Q: What does vdW-DF2 give for cubic Sc2O3?
A: The bulk modulus B0 is 160 GPa.
Experimentally, it has a bulk modulus of 189 GPa (powder, equation of state).

Task: estimate the HSE06+D3 result for orthorhombic MgTe2O5 (Pbcn, no. 60).
Answer: calculated electronic band gap 3.32 eV

Q: What does revPBE give for orthorhombic CaBi2 (Cmcm, no. 63)?
A: The cell length a is 4.838 Å, the b-axis length is 17.363 Å and the unit-cell parameter c is 4.627 Å.
When it is measured, a = 4.721, c = 4.619 Å (ZrSi2-type orthorhombic, 273 K, Cmcm setting, powder X-ray diffraction, on the paper's own axes).

Task: estimate the BLYP result for rhombohedral NaLuS2 (R-3m, no. 166).
Answer: E_form -1.92 eV atom⁻¹

Q: What does B3LYP give for rhombohedral B4C (R-3m, no. 166)?
A: The static dielectric constant is 8.1.
Experimentally, it has a static permittivity of 10 (rhombohedral).

Q: What does PBE0 give for rutile-type ZnF2?
A: The bulk modulus B0 is 109 GPa.
Measurements on it find a bulk modulus of 105 GPa.

Q: What does r2SCAN+D4 give for Heusler Pd2HfAl (Fm-3m)?
A: The longitudinal velocity of sound is 4.36 km/s, the transverse sound velocity vt is 1.48 km/s and the Debye temperature (ΘD) is 198 K.
When it is measured, the Debye temperature is 177 K (cubic Heusler, calorimetric, heat capacity).

Q: What does BLYP give for CoCr2O4 spinel?
A: The static dielectric constant is 18.1.

Q: What does RPA give for cubic Pd2ZrGa (Fm-3m, no. 225) (on the r2SCAN structure) (remark: from hcp Zr)?
A: The E_form is -0.77 eV atom⁻¹.

Task: estimate the AM05 result for NaCl-type BaTe.
Answer: cell length a 6.986 Å
Measurements on BaTe (Fm-3m) find a = 6.99 Å (powder, X-ray diffraction).

Q: What does DFT-PBEsol give for orthorhombic EuCdGeSe4 (Ama2, no. 40)?
A: The Eu spin magnetic moment ms is 6.72 μB.

Q: What does HISS give for monoclinic Sn2P2S6 (Pc, no. 7) (on the r2SCAN structure)?
A: The calculated electronic band gap is 3.09 eV.

Q: What does HSEsol give for neighborite (NaMgF3)?
A: The cell length a is 5.454 Å, the b-axis length is 7.593 Å and the unit-cell parameter c is 5.301 Å.
In the lab, it shows a = 5.483, b = 7.647, c = 5.342 Å (175 K, diffraction, on the paper's own axes).

Q: What does BLYP give for BaMn2P2 (I4/mmm)?
A: The calculated electronic band gap is 0.09 eV.

Task: estimate the BEEF-vdW result for cubic EuF2.
Answer: C33 103 GPa, C44 24.4 GPa and C66 24.4 GPa
Experiment gives it a C44 of 29.91 GPa (single crystal).

Task: estimate the rev-vdW-DF2 result for Ba2YCu3O7 (Pmmm) (remark: the same as without the splitting, since it is a metal in rev-vdW-DF2).
Answer: NAC-corrected ω_max at Γ 574 1/cm

Task: estimate the PBE+U result for LiCuVO4 (Imma).
Answer: high-frequency dielectric constant ε∞ 6.53

Task: estimate the MS2, Reuss's bound, as under hydrostatic pressure result for zircon-type LuPO4 (I41/amd, no. 141).
Answer: bulk modulus B0 159 GPa
Experiment gives it a bulk modulus of 169.3 GPa (Hill average of elastic constants measured by Brillouin scattering).

Q: What does HSE06+D3 give for LaPd2As2 (I4/mmm)?
A: The cell length a is 4.240 Å and the unit-cell parameter c is 10.207 Å.

Q: What does LAK give for tetragonal BiOCl (P4/nmm, no. 129)?
A: The E_form is -1.46 eV atom⁻¹.
When it is measured, the formation enthalpy is -369 kJ/mol (tetragonal).

Q: What does r2SCAN+D3 give for orthorhombic perovskite TbScO3?
A: The mean atomic volume is 12.2 Å^3/atom.
Experiment gives it a volume of 12.39 Å³/atom (diffraction).

Q: What does HSE06+D3 give for cubic TbN (Fm-3m, no. 225) (remark: 4f levels left out)?
A: The calculated minimum direct band gap is 1.04 eV.

Task: estimate the r2SCANh result for L12-ordered Mn3Ir.
Answer: Mn spin magnetic moment ms 4.12 μB
Measurements on Mn3Ir (Pm-3m) find an ordered moment of 2.6 μB (L12 (AuCu3 type), for Mn).

Task: estimate the r2SCANh result for CaMgSiO4 olivine.
Answer: E_form -3.24 eV atom⁻¹
Experiment gives it a formation enthalpy of -2253.1 kJ/mol (monticellite, 298 K).

Q: What does PET-OMat, Reuss's bound at 300 K, on a structure that the potential relaxed and DFT didn't give for hcp Ho?
A: The bulk modulus B0 is 36 GPa.
As measured, it has a bulk modulus of 40 GPa.

Task: estimate the r2SCAN with independent particles and HSE06's gap, where absorption reaches 1 per μm result for orthorhombic RbCuZrS3 (Cmcm, no. 63) (on the r2SCAN structure).
Answer: calculated Eg^opt 1.54 eV
As measured, RbCuZrS3 (Cmcm) has a band gap of 1.44 eV (diffuse reflectance).

Task: estimate the vdW-DF2 result for K2Zn(CN)4 (Fd-3m).
Answer: C33 26.8 GPa, C44 3.1 GPa and C66 3.1 GPa

Task: estimate the PBE0 result for alpha-SrTa2O6.
Answer: calculated minimum direct band gap 5.59 eV
In experiments on it, the band gap is 4.4 eV (orthorhombic).

Task: estimate the BEEF-vdW result for orthorhombic Na2Ga2GeS6 (Fdd2, no. 43).
Answer: mean atomic volume 24.7 Å^3/atom
When Na2Ga2GeS6 (Fdd2) is measured, the volume is 23.31 Å³/atom (293 K, diffraction).

Q: What does r2SCAN+rVV10 give for Ti3SiC2 (P63/mmc)?
A: The net magnetization is 0.00 μB/atom.

Task: estimate the r2SCAN-L result for HgF (I4/mmm).
Answer: mean atomic volume 18.9 Å^3/atom
In experiments on it, the volume is 18.25 Å³/atom (diffraction).

Q: What does DFT-PBEsol give for orthorhombic Ba2HgS5 (Pnma, no. 62)?
A: The E_form is -1.21 eV atom⁻¹.